Simulation summary

* ZnMg<sub>5</sub>O<sub>6</sub> (space group C2/m, no. 12), (010) in-plane biaxial strain of +0.75%: SevenNet-l3i5 (machine-learned potential) volume 10 Å³ per atom
* NbS2 (space group R-3m): r2SCAN+rVV10 volume 20 Å³ per atom
* Al<sub>5</sub>NP<sub>2</sub>As<sub>2</sub> (space group R3m, no. 160): GFN1-xTB (tight binding) volume 20 Å³ per atom
* rhombohedral GeSe, (0001) in-plane biaxial strain of +1%: PET-MAD-S 1.6 (machine-learned potential) (remark: doubtful: it relaxed to a cell whose proportions differ from the given one's by over 8%) volume 24 Å³ per atom [experiment: unstrained GeSe (Pnma): volume 22.91 Å³/atom (diffraction)]